{"compound": "rhombohedral Ti₇La₄Pb₄O₂₄", "space_group": "R3", "method": "r2SCANh", "calculated energy gap [eV]": 3.44}
{"compound": "monoclinic MoO₃ (molybdenum trioxide)", "space_group": "Cc", "method": "r2SCAN+U", "enthalpy of formation [eV/atom]": -1.89, "expt.": "MoO3 (MoO3 type, Pnma): formation enthalpy = -745.6 kJ/mol (298 K)"}
{"compound": "pyrite-type magnesium ditelluride", "space_group": "Pa3̄", "system": "temperature: 600, bands: hse06, doping: 21", "method": "Boltzmann transport at a constant relaxation time (r2SCAN's bands fitted to HSE06's, without spin-orbit coupling)", "S (p-type, 10²¹ cm⁻³, 600 K, constant τ) [μV/K]": 95, "conductivity effective mass m*c at 600 K for a hole concentration of 10²¹ cm⁻³ [mₑ]": 0.63, "hole complexity factor at 600 K and p = 10²¹ cm⁻³": 4.4, "(S²σ)_max for hole doping (CRTA, τ = 10 fs, T = 600 K) [μW/(cm K²)]": 51.9, "doping-optimized p-type power factor along the most favorable axis at 600 K for a 10 fs scattering time [μW/(cm K²)]": 51.9, "p-type PF_best/PF_worst at 600 K and the optimal doping for the best axis": 1.0}
{"compound": "orthorhombic Co₂NiSrO₆", "space_group": "Cmcm", "system": "(001) slab, no spin", "method": "r2SCAN+U", "E_surf [J m-2]": 1.27}
{"compound": "monoclinic Lu₂Ge₂O₇ (lutetium pyrogermanate)", "space_group": "C2/m", "method": "r2SCANh", "atomic volume [Å³/atom]": 13.5, "expt.": "Lu2Ge2O7 (P41212): volume = 12.43 Å³/atom (diffraction)"}
{"compound": "rhombohedral Mg₂SeS", "space_group": "R3m", "method": "DD-r2SCANH with spin-orbit coupling", "calculated energy gap [eV]": 4.64}
{"compound": "hexagonal BeLaSi", "space_group": "P6₃/mmc", "method": "r2SCAN", "magnetization M [μB per atom]": 0.19}
{"compound": "SrZn2N2", "space_group": "P-3m1", "system": "gap: HSE06, wavelength: 193, period: 100, width: 30, height: 150", "method": "r2SCAN with the gap of HSE06, with independent particles", "index of refraction of the film at 193 nm": 2.01, "193 nm k value of the film": 1.27}
{"compound": "orthorhombic Sc₄YO", "space_group": "Cmcm", "method": "r2SCAN+rVV10", "rigidity modulus [GPa]": 43, "Young's modulus [GPa]": 108}
{"compound": "tetragonal TaBeBO₅", "space_group": "P4/nmm", "method": "r2SCAN", "atomic volume [Å³/atom]": 10.0}
{"compound": "monoclinic MnCoBi₂O₆", "space_group": "C2/c", "method": "r2SCAN+U", "enthalpy of formation [eV/atom]": -1.51}
{"compound": "Au2In3", "space_group": "P63/mmc", "method": "anisotropic Eliashberg theory in r2SCAN", "r2SCAN superconducting critical temperature from the anisotropic Eliashberg equations [K]": 0.5}